When TiTaO₄ [I-4m2] (+1% [100] uniaxial strain) is calculated with PBE, the density of states within about 0.2 eV of the Fermi energy is 0.648 states/eV per atom, the spin polarization near the Fermi level is 87.74 %, the max. atomic spin moment ms is 0.657 μB, the strain energy per atom is -0.237 meV/atom and the longitudinal stress in uniaxial tension (+) or compression (−) is 0.730 GPa. When LaGa₂ [P6/mmm] (-0.75% equibiaxial strain in (0001)) is calculated with PET-OMat-S (machine-learned potential), the average volume per atom is 24 Å³/atom. In experiments on unstrained LaGa2 (P6/mmm), the volume is 23.71 Å³/atom (diffraction). We ran PBEsol on ordered Zr₀.₂₅Hf₀.₇₅O₂ [C222] (+2% biaxial strain in (010), no Poisson relaxation) (remark: doubtful) and found that its hole effective mass (harmonic mean over directions) is 1.753 m_e and its strain energy per atom is 14.84 meV/atom. When Sn₃PtS₈ [R-3m] is calculated with PBE, the cell parameter a is 7.440 Å, the lattice parameter c is 17.82 Å, the ρ_calc is 4.711 g/cm3 and the mean nearest-neighbor separation is 2.489 Å. When ordered CuGa₀.₅Al₀.₅Te₂ [I-4] is calculated with PET-OMat-S (machine-learned potential), the lowest optical-branch frequency at the BZ center (negative for an imaginary mode) is 52.56 cm^-1. We ran PBE on ordered InGa₀.₅Al₀.₅O₃ [P-6m2] (-1.5% equibiaxial strain in (11-20)) and found that its out-of-plane strain normal to (11-20) is 1.552 %. When perovskite-type Mn₄C (using the Mn₄N cell parameters) is calculated with PBEsol (remark: doubtful: the run may have ended in a false, metastable or unconverged electronic or spin state), the density of states within about 0.2 eV of the Fermi energy is 1.299 states/eV per atom and the max. atomic spin moment ms is 0.000 μB. When PtNi₃Ge₂Si₂ [Pm] is calculated with PBE, the average volume per atom is 14 Å³/atom.